DFT results

compound & symmetry & case & theory & remark & result & experiment \\
\hline
LiZrIrSi & #216 & - & LDA (VWN) & - & calculated min. direct gap 1.994 eV & - \\
Ti2SiGe & C2/m & +1% biaxial strain in the (100) plane & r2SCAN meta-GGA & - & calculated band gap 0.00 eV & - \\
SrPdCuZn & #160 & - & r2SCAN meta-GGA & - & D(E) averaged from about 0.2 eV below to about 0.2 eV above EF 0.381 states/eV per atom; avg. Fermi velocity vF 6.906 10⁵ m/s; Hill shear modulus 24.87 GPa; Hill-averaged Young's modulus 65.16 GPa; elastic modulus C11 122.2 GPa; elastic modulus C12 53.31 GPa & - \\
CrC & Fm-3m & -3% biaxial strain in the (001) plane & AM05 & - & D(E) averaged from about 0.2 eV below to about 0.2 eV above EF 0.952 states/eV per atom; avg. Fermi velocity vF 3.399 10⁵ m/s; highest spin moment of any atom 0.000 Bohr magnetons; E(ε) − E(0) 36.60 meV/atom; average in-plane stress (tensile positive) -27.65 GPa & - \\
YbFCl & #129 & pressurized to 6 GPa & HSE06 hybrid DFT & doubtful: two programs disagree under PBEsol & dilatation ΔV/V -7.906 % & - \\
C6Br4O6Ru2 & #12 & under +2.4% shear between [100] and [010] & HSE06+D3 & - & calculated band gap 3.55 eV & - \\
BeCdHg4Zn2Te8 & #8 & - & r2SCAN meta-GGA & - & V/N 32.0 Å³/atom & - \\
spinel nickel germanate & - & - & r2SCANh & - & calculated band gap 3.43 eV & - \\
NaPb4Ta3O12 & #229 & - & DFT (PBEsol) & - & mh* (harmonic average over directions) 0.546 m_e; Hill shear modulus 72.05 GPa; Hill-averaged Young's modulus 185.9 GPa; elastic modulus C11 281.9 GPa; elastic modulus C12 80.38 GPa & - \\
Mn2Ir & #12 & - & BEEF-vdW & - & D(E) averaged from about 0.2 eV below to about 0.2 eV above EF 1.030 states/eV per atom & - \\
LaPtAl & #12 & - & AM05 & - & D(E) averaged from about 0.2 eV below to about 0.2 eV above EF 0.596 states/eV per atom & - \\
Sr3Ca3Zn2 & Pmmm & - & DFT (PBEsol) & - & D(E) averaged from about 0.4 eV below to about 0.4 eV above EF 0.971 states/eV per atom; total-energy difference E − E(ordered Pmma) 0.435 meV/atom & - \\
Mn4FePtNi4 & P4mm & +0.8% biaxial strain in the (001) plane & HSE06 hybrid DFT & - & calculated band gap 0.00 eV & - \\
GdPdAl & #62 & - & PET-OMat-S (machine-learned potential) & - & lowest zone-center optical phonon frequency (negative if imaginary) 58.37 cm-1 & - \\
AlIn2N2P & #156 & - & MACE-MPA-0 (machine-learned potential) & - & incompressibility 97 GPa & - \\
Ba2TiSnO6 & #225 & - & PBEsol+U & - & calculated min. direct gap 2.957 eV & - \\
Rh2Mg2Sn & #164 & - & DFT (PBEsol) & - & elastic modulus C33 160.3 GPa; elastic modulus C44 37.23 GPa; Poisson's ratio (Voigt–Reuss–Hill average) 0.313; longitudinal wave speed cL in a polycrystal 4.934 km/s; polycrystalline shear wave velocity 2.575 km/s; elastic Debye temperature θD 326.1 K & - \\
Ni2Cu & #164 & - & PET-OMat-S (machine-learned potential) & - & V/N 11.0 Å³/atom & - \\
RuAgP & #216 & - & MS1 & - & V/N 15.2 Å³/atom & - \\
Ba3In2O6 & #139 & -2.4% biaxial (001) strain at constant perpendicular cell length & r2SCAN meta-GGA & doubtful & reflectance at 589 nm 14.21 % & - \\
molybdenum diselenide & #12 & - & r2SCAN+rVV10 & - & theoretical density 6.668 g/cm^3; mean NN distance 2.535 Å; lattice constant a 13.89 Å; b 3.295 Å; unit cell dimension c 5.936 Å; lattice parameter β (conventional cell) 111.5 ° & MoSe2 (hexagonal, P63/mmc): density 6.9 g/cm³ (298 K) \\
Na3VTe4 & #217 & - & r2SCAN meta-GGA & - & elastic modulus C44 1.45 GPa; Poisson's ratio (Voigt–Reuss–Hill average) 0.422; longitudinal wave speed cL in a polycrystal 2.355 km/s; polycrystalline shear wave velocity 0.865 km/s; elastic Debye temperature θD 93.04 K & - \\
Ti2TaV3C4 & #164 & - & AM05 & doubtful: it includes the strain energy of another functional's geometry & formation energy per atom -0.49 eV per atom & - \\
LuZrBi & #129 & - & PET-OMat-S (machine-learned potential) & - & elastic modulus C44 19.45 GPa; Poisson's ratio (Voigt–Reuss–Hill average) 0.339 & - \\
Hf6MoSi & Pm-3 & - & DFT-LDA & - & D(E) averaged from about 0.2 eV below to about 0.2 eV above EF 1.450 states/eV per atom & - \\
W3CrB4 & #44 & - & r2SCAN meta-GGA & - & first-shell W bond distance (max.) 2.526 Å & - \\
Hf2TiCrN4 & #25 & - & SevenNet-l3i5 (machine-learned potential) & - & lowest zone-center optical phonon frequency (negative if imaginary) -75.85 cm-1 & - \\
CsNa2As & Pmmn & - & DFT (PBEsol) & without LO-TO splitting & maximum zone-center phonon frequency (no LO-TO splitting) 209 cm-1 & - \\
CoNi5 & #123 & (001) plane strained biaxially by +1% & DFT (PBEsol) & - & V/N 10.5 Å³/atom & - \\
NiReS4 & #65 & - & PET-OMat-S (machine-learned potential) & - & incompressibility 109 GPa & - \\
cadmium oxide & #225 & - & DFT-LDA & - & D(E) averaged from about 0.2 eV below to about 0.2 eV above EF 0.245 states/eV per atom; avg. Fermi velocity vF 2.346 10⁵ m/s & - \\
C10H6O6 & #15 & pressurized to 3 GPa & r2SCAN+D3(BJ) & - & lattice constant a 12.27 Å; b 6.389 Å; unit cell dimension c 9.764 Å; theoretical density 1.953 g/cm^3; mean NN distance 1.172 Å; shortest O nearest-neighbour distance 1.016 Å & C10H6O6 (C2/c): a = 13.226, b = 6.747, c = 10.358 Å (296 K, X-ray diffraction, on the paper's own axes) \\